Calculated properties

AlAuSe2 (#84) by DFT-HSE06 -> calculated smallest direct band-gap energy Eg,dir 3.91 eV
CuBSeS (#9) by DFT-HSE06 -> calculated smallest direct band-gap energy Eg,dir 2.37 eV, calculated band gap in the presence of spin-orbit coupling 2.36 eV, volumetric mass density 4.96 g/cc, signed distance to the hull of all other phases (positive above) 8 meV atom⁻¹
HfS2 (#166) by DFT-HSE06 -> calculated smallest direct band-gap energy Eg,dir 2.71 eV, calculated band gap in the presence of spin-orbit coupling 1.88 eV; vs experimental value: HfS2 (1T, CdI2-type, P-3m1): band gap 1.99 eV (300 K, optical absorption)
TmYO4 (#8) by DFT-HSE06 (remark: 4f levels left out) -> calculated smallest direct band-gap energy Eg,dir 6.05 eV, calculated band gap in the presence of spin-orbit coupling 5.87 eV